Crystal, Space group, System, Functional, Remark, Result, measured
tetragonal platinous sulfide, P4₂/mmc, -, DFT (LDA), -, computed largest Eg near the Fermi energy 0.222 eV; computed HOMO-LUMO gap 0.222 eV, "band gap 0.64 eV (tetragonal, B17, polycrystal, thermal gap, p-type)"
rhombohedral NaCa₂AgBr₆, R3, "In substituting for Ca (InCa) (site 1 of 2), substituted fraction x = 1/6", GAM, -, computed largest Eg near the Fermi energy 1.806 eV; computed HOMO-LUMO gap 0.258 eV, -
tetragonal GaAl₃N₄, P4̄m2, -, DFT (LDA), -, computed largest Eg near the Fermi energy 3.208 eV; computed HOMO-LUMO gap 3.208 eV, "Al0.75Ga0.25N (alloy, wurtzite, P63mc): band gap 5.25 eV (film, 300 K, deep-UV photoluminescence)"
monoclinic CdZn₇S₇Se, Pm, "neutral S vacancy (VS) (site 4 of 7), 32 atoms per supercell", hybrid DFT (HSE06), -, computed largest Eg near the Fermi energy 2.278 eV; computed HOMO-LUMO gap 2.278 eV, -
rhombohedral Cd₇Se₅Te₂, R3m, "neutral Cd antisite on the Te site (CdTe) (site 2 of 2), 42 atoms per supercell", hybrid DFT (HSE06), -, computed largest Eg near the Fermi energy 0.701 eV; computed HOMO-LUMO gap 0.701 eV, -
tetragonal copper aluminum selenide, P4₂/m, "Zn substituting for Cu (ZnCu), substituted fraction x = 1/8", hybrid DFT (HSE06), doubtful: the cell's symmetry or starting geometry may have kept it from a lower structure, computed largest Eg near the Fermi energy 2.044 eV; computed HOMO-LUMO gap 0.945 eV, undoped CuAlSe2 (I-42d): band gap 2.67 eV (direct)
tetragonal GeSi₆, I4₁/amd, "As substituting for Si (AsSi) (site 2 of 3), dopant: As, 1.67%", DFT (r2SCAN), -, computed largest Eg near the Fermi energy 0.629 eV; computed HOMO-LUMO gap 0.000 eV, -
rhombohedral CaMg₃C₄O₁₂, R32, "P substituting for O (PO) (site 2 of 3), substituted fraction x = 1/24", DFT (r2SCAN), -, computed largest Eg near the Fermi energy 1.877 eV; computed HOMO-LUMO gap 1.877 eV, -
triclinic AgGaBr₂I₂, P1, "neutral Ga antisite on the Ag site (GaAg), 30 atoms per supercell", DFT (LDA), -, computed largest Eg near the Fermi energy 2.484 eV; computed HOMO-LUMO gap 2.484 eV, -
FeSi-type ruthenium monosilicide, P2₁3, "Mn substituting for Si (MnSi), substituted fraction x = 1/16", hybrid DFT (HSE06), -, computed largest Eg near the Fermi energy 0.208 eV; computed HOMO-LUMO gap 0.208 eV; total spin magnetic moment of the cell 3 μ_B; maximum atom-resolved spin moment 3.929 μ_B, undoped RuSi (P213): band gap 0.31 eV (activated resistivity)
spinel zinc gallium oxide, Fd3̄m, -, hybrid DFT (HSE06), -, computed largest Eg near the Fermi energy 4.384 eV; computed HOMO-LUMO gap 4.384 eV, -
triclinic ScAu₃O₆, P1̄, "Zn substituting for Au (ZnAu) (site 1 of 3), substituted fraction x = 1/9", DFT-PBEsol, -, computed largest Eg near the Fermi energy 0.927 eV; computed HOMO-LUMO gap 0.000 eV, -
wurtzite zinc telluride, -, "Ca substituting for Zn (CaZn), substituted fraction x = 1/18", M05, -, computed largest Eg near the Fermi energy 3.137 eV; computed HOMO-LUMO gap 3.137 eV, "ZnTe (P63mc): band gap 2.3 eV (nanostructure, micro-photoluminescence of single nanowires at room temperature)"
NbVCo2Ge2, Pm, "neutral V-on-Nb antisite (site 4 of 4), 48-atom cell", hybrid DFT (HSE06), -, computed largest Eg near the Fermi energy 1.515 eV; computed HOMO-LUMO gap 1.515 eV, -
monoclinic barium metavanadate, C2/m, "F substituting for O (F_{O}) (site 2 of 3), substituted fraction x = 1/36", DFT-PBEsol, -, computed largest Eg near the Fermi energy 2.643 eV; computed HOMO-LUMO gap 0.000 eV, -
Ga2AsSb, Pmn21, -, hybrid DFT (HSE06), -, computed largest Eg near the Fermi energy 0.655 eV; computed HOMO-LUMO gap 0.655 eV, "GaAs0.5Sb0.5 (alloy, F-43m): band gap 0.81 eV"
trigonal Mg₃Hg₂ZnTe₆, P3m1, "Se substituting for Te (SeTe) (next to 4 Hg), substituted fraction x = 1/18", DFT-PBEsol, -, computed largest Eg near the Fermi energy 0.206 eV; computed HOMO-LUMO gap 0.206 eV, -
mcbirneyite (copper(II) orthovanadate), -, "C substituting for O (C_{O}) (site 2 of 4), substituted fraction x = 1/16", hybrid DFT (HSE06), doubtful, computed largest Eg near the Fermi energy 1.659 eV, "undoped Cu3V2O8 (P-1): band gap 2.18 eV (powder, diffuse reflectance)"
trigonal SrRh₂P₂, P3₂21, -, HSE12s, -, computed largest Eg near the Fermi energy 0.490 eV; computed HOMO-LUMO gap 0.490 eV, -
rhombohedral CsRb₂Au₃As₂, R3̄m, -, hybrid DFT (HSE06), -, computed largest Eg near the Fermi energy 1.800 eV; computed HOMO-LUMO gap 1.800 eV, -
orthorhombic CdSiPAs, I2₁2₁2₁, "Bi substituting for As (BiAs), dopant: Bi, 10%", HSEsol+SOC, -, computed largest Eg near the Fermi energy 1.502 eV; computed HOMO-LUMO gap 1.502 eV, -
SrMnF5, C2/c, "Cd substituting for Mn, 1 in 4", CAM-B3LYP, not the ground state; doubtful, computed largest Eg near the Fermi energy 6.478 eV, -
magnesium aluminium oxide spinel, -, "Cu substituting for Al (CuAl), substituted fraction x = 1/16", GW (G0W0@r2SCAN), doubtful, computed largest Eg near the Fermi energy 4.163 eV, -
monoclinic silicon(IV) selenide, P2₁/c, "Cr substituting for Si (CrSi) (site 1 of 2), substituted fraction x = 1/8", DD-PBE0, -, computed largest Eg near the Fermi energy 1.661 eV; computed HOMO-LUMO gap 1.661 eV; total spin magnetic moment of the cell 2 μ_B; maximum atom-resolved spin moment 2.340 μ_B, undoped SiSe2 (phase not stated): band gap 2.4 eV
tetragonal Al₂TeSe₄, I4/m, "Cl substituting for Se (ClSe), substituted fraction x = 1/16", PBEsol+D3(BJ), -, computed largest Eg near the Fermi energy 0.345 eV; computed HOMO-LUMO gap 0.345 eV, -
Sr2HfSnO6, P21/c, -, DFT-PBEsol, -, computed largest Eg near the Fermi energy 4.182 eV; computed HOMO-LUMO gap 4.182 eV, -
tetragonal GeSi₄, I4₁/a, -, hybrid DFT (HSE06), -, computed largest Eg near the Fermi energy 1.108 eV; computed HOMO-LUMO gap 1.108 eV, "Si0.8Ge0.2 (alloy, amorphous): optical gap 1.62 eV (film, hydrogenated (a-Si1-xGex:H), glow discharge)"
chalcopyrite silver indium ditelluride, -, "Se substituting for Te (SeTe), substituted fraction x = 1/16", hybrid DFT (HSE06), -, computed largest Eg near the Fermi energy 0.970 eV; computed HOMO-LUMO gap 0.970 eV, "undoped AgInTe2 (chalcopyrite, I-42d): band gap 0.96 eV"
monoclinic Cd₂SeTe, Cm, -, hybrid DFT (HSE06), -, computed largest Eg near the Fermi energy 1.315 eV; computed HOMO-LUMO gap 1.315 eV, -
monoclinic CsRb₃Cu₂As₂, Pm, "Sn substituting for As (SnAs) (9-fold site), dopant: Sn, 12.5%", DD-r2SCANH, -, computed largest Eg near the Fermi energy 1.173 eV; computed HOMO-LUMO gap 1.173 eV; total spin magnetic moment of the cell 1 μ_B; maximum atom-resolved spin moment 0.168 μ_B, -
monoclinic SrHOI, C2/m, -, DFT (r2SCAN), -, computed largest Eg near the Fermi energy 4.528 eV; computed HOMO-LUMO gap 4.528 eV, -
monoclinic MgCd₂Zn₃O₆, Pm, "Hg substituting for Cd (HgCd) (site 1 of 2), substituted fraction x = 1/4", hybrid DFT (HSE06), -, computed largest Eg near the Fermi energy 1.538 eV; computed HOMO-LUMO gap 1.538 eV, -